First-principles data

PET-OMat-S (machine-learned potential) gives cubic CdMg₂Sn in F4̄3m a volume per atom of 24 Å^3/atom.
PBEsol gives IrCo3Si4 in R3 a volume per atom of 11 Å^3/atom.
CHGNet 0.3.0 (machine-learned potential) gives anatase titanium dioxide (-0.8% equibiaxial strain in (100)) a volume per atom of 12 Å^3/atom. Experiment gives unstrained TiO2 (I41/amd) a volume of 12.01 Å³/atom (diffraction).
PBEsol gives zinc-blende InAs in F-43m (at 4 GPa) a volume per atom of 27 Å^3/atom. When InAs (F-43m) at ambient pressure is measured, the volume is 27.79 Å³/atom (diffraction).
LDA gives SnZnO2 in P4mm (at 1.5 GPa) a volume per atom of 15 Å^3/atom.
rev-vdW-DF2 gives CsSnBrI₂ perovskite in P4/mmm (-1.5% equibiaxial strain in (001)) a volume per atom of 45 Å^3/atom.
SevenNet-l3i5 (machine-learned potential) gives Rb2TeI6 in Fm-3m a volume per atom of 47 Å^3/atom.
PBE+U gives monoclinic BaCr₂O₅ in C2/m a volume per atom of 13 Å^3/atom.
PBEsol gives trigonal PdNi₆Cu₂Sn₃ in P3̄m1 (4.5 GPa) a volume per atom of 13 Å^3/atom.
PBE+D3(BJ) predicts that hexagonal Na₂AgSn in P6₃/mmc (+0.75% axial strain in the [0001] direction) has a volume per atom of 25 Å^3/atom.
PBE gives YInGa4N6 in Cm (+3.6% biaxial strain in the (010) plane) a volume per atom of 14 Å^3/atom.
GFN1-xTB (tight binding) predicts that InGa3N4 in P-6m2 has a volume per atom of 14 Å^3/atom.